1. trigonal Se (space group P3221), -1.2% biaxial strain in the (10-10) plane: PBE+D3 ΔE vs. the undeformed cell 1.343 meV/atom, average in-plane stress (σxx + σyy)/2 (tensile > 0) -0.699 GPa
2. YBi2O4Cl (space group P4/mmm), +2.25% uniaxial strain along [001]: DFT (PBE) calculated energy gap 1.57 eV; vs measured: unstrained YBi2O4Cl (P4/mmm): band gap = 2.5 eV (powder, diffuse reflectance)
3. 2H-stannic sulfide (space group #164): DFT (r2SCAN) (remark: doubtful: it includes the strain energy of another functional's geometry) structural energy difference relative to the P63mc form 0.49 meV/atom
4. B2NSb (space group #160): DFT (PBE) D(E) averaged from about 0.2 eV below to about 0.2 eV above EF 0.201 states/eV per atom, mean Fermi velocity ⟨vF⟩ 4.151 10⁵ m/s